Computed values

Task: estimate the DFT-PBEsol result for gallium mononitride (GaN).
Answer: isotropic shear modulus μ (Hill approximation) 108.2 GPa, Young's modulus E in the Hill approximation 272.4 GPa, elastic constant C11 346.1 GPa, elastic constant C12 127.4 GPa and elastic constant C13 91.63 GPa
In experiments on GaN (P63mc), the shear modulus is 121 GPa (hexagonal, Voigt average of measured single-crystal stiffnesses), the Young's modulus is 295 GPa (nanoindentation), the C11 is 390 GPa (wurtzite), the C12 is 145 GPa (single crystal, 300 K) and the C13 is 106 GPa (wurtzite, single crystal, bulk).

Task: estimate the PET-OMAD-S (machine-learned potential) result for fluorite CdF2 (space group Fm-3m) (at 10 GPa).
Answer: isotropic shear modulus μ (Hill approximation) 36.38 GPa, Young's modulus E in the Hill approximation 101.3 GPa, elastic constant C11 231.2 GPa, elastic constant C12 120.5 GPa, elastic constant C44 27.31 GPa and Poisson's ratio (Voigt–Reuss–Hill average) 0.393
Experiment gives CdF2 (Fm-3m) at ambient pressure a shear modulus of 33 GPa. Experiment gives CdF2 (cubic, Fm-3m) at ambient pressure a C11 of 184 GPa. Experiment gives CdF2 (fluorite, Fm-3m) at ambient pressure a C12 of 66.2 GPa (single crystal, 295 K), a C44 of 22 GPa (single crystal, 295 K) and a Poisson's ratio of 0.36 (295 K, Hill average of single-crystal constants, ultrasonic pulse).

Q: What does PET-OMat-S (machine-learned potential) give for TaVMoP3 (space group P3m1)?
A: The isotropic shear modulus μ (Hill approximation) is 122.4 GPa, the Young's modulus E in the Hill approximation is 301.4 GPa, the elastic constant C11 is 281.5 GPa, the elastic constant C12 is 99.15 GPa, the elastic constant C13 is 139.3 GPa and the elastic constant C33 is 406.8 GPa.

Task: estimate the PET-OMAD-S (machine-learned potential) result for tetragonal NiLiH2 (space group No. 123).
Answer: isotropic shear modulus μ (Hill approximation) 91.87 GPa, Young's modulus E in the Hill approximation 223.4 GPa, highest phonon frequency at q = 0 for the cell used in the calculation 1353 cm⁻¹, energy relative to the composition-weighted average of NiH and LiH in their Fm-3m forms 0.238 meV atom⁻¹, Poisson's ratio (Voigt–Reuss–Hill average) 0.216 and polycrystalline longitudinal sound velocity 7.450 km s⁻¹

Q: What does DFT-PBEsol give for rhombohedral CdPbSe2 (space group No. 166)?
A: The isotropic shear modulus μ (Hill approximation) is 24.70 GPa, the Young's modulus E in the Hill approximation is 65.46 GPa, the elastic constant C11 is 93.92 GPa, the elastic constant C12 is 45.82 GPa and the elastic constant C13 is 49.04 GPa.

Task: estimate the PET-OMAD-S (machine-learned potential) result for half-Heusler CoNbSb.
Answer: isotropic shear modulus μ (Hill approximation) 47.10 GPa, Young's modulus E in the Hill approximation 128.2 GPa, elastic constant C11 245.3 GPa, elastic constant C12 108.8 GPa, elastic constant C44 36.60 GPa and Poisson's ratio (Voigt–Reuss–Hill average) 0.361

Q: What does PET-OMAD-S (machine-learned potential) give for breithauptite (NiSb) (space group P63/mmc)?
A: The isotropic shear modulus μ (Hill approximation) is 53.09 GPa, the Young's modulus E in the Hill approximation is 137.8 GPa, the elastic constant C11 is 174.6 GPa, the elastic constant C12 is 74.87 GPa, the elastic constant C13 is 87.90 GPa and the elastic constant C33 is 173.8 GPa.

Q: What does PET-OMAD-S (machine-learned potential) give for L12 Pt3Ag?
A: The isotropic shear modulus μ (Hill approximation) is 64.84 GPa, the Young's modulus E in the Hill approximation is 177.1 GPa, the elastic constant C11 is 273.2 GPa, the elastic constant C12 is 192.2 GPa, the elastic constant C44 is 88.88 GPa and the Poisson's ratio (Voigt–Reuss–Hill average) is 0.365.

Task: estimate the PET-OMat-S (machine-learned potential) result for RhCuAl2 (space group P4/mmm).
Answer: isotropic shear modulus μ (Hill approximation) 54.13 GPa, Young's modulus E in the Hill approximation 144.6 GPa, elastic constant C11 177.8 GPa, elastic constant C12 128.1 GPa, elastic constant C13 133.2 GPa and elastic constant C33 176.5 GPa

Q: What does SevenNet-l3i5 (machine-learned potential) give for trigonal Al3CuAg (space group No. 156)?
A: The isotropic shear modulus μ (Hill approximation) is 16.44 GPa, the Young's modulus E in the Hill approximation is 46.31 GPa, the elastic constant C11 is 120.4 GPa, the elastic constant C12 is 80.80 GPa, the elastic constant C13 is 66.42 GPa and the elastic constant C33 is 100.9 GPa.

Q: What does PET-OMAD-S (machine-learned potential) give for cubic SnCr3 (space group No. 223)?
A: The isotropic shear modulus μ (Hill approximation) is 99.98 GPa, the Young's modulus E in the Hill approximation is 259.4 GPa, the elastic constant C11 is 372.0 GPa, the elastic constant C12 is 133.8 GPa, the elastic constant C44 is 88.93 GPa and the Poisson's ratio (Voigt–Reuss–Hill average) is 0.297.

Task: estimate the DFT-PBEsol result for AlB2-type titanium diboride.
Answer: isotropic shear modulus μ (Hill approximation) 271.1 GPa, Young's modulus E in the Hill approximation 606.6 GPa, elastic constant C11 679.6 GPa, elastic constant C12 67.88 GPa, elastic constant C13 109.4 GPa and elastic constant C33 475.8 GPa
Measurements on it find a shear modulus of 263 GPa, a Young's modulus of 550 GPa (C32), a C11 of 690 GPa (hexagonal, single crystal, 298 K), a C12 of 48.98 GPa (single crystal, 300 K), a C13 of 98.4 GPa (single crystal, 300 K, rectangular parallelepiped resonance) and a C33 of 440 GPa (hexagonal, single crystal, 298 K).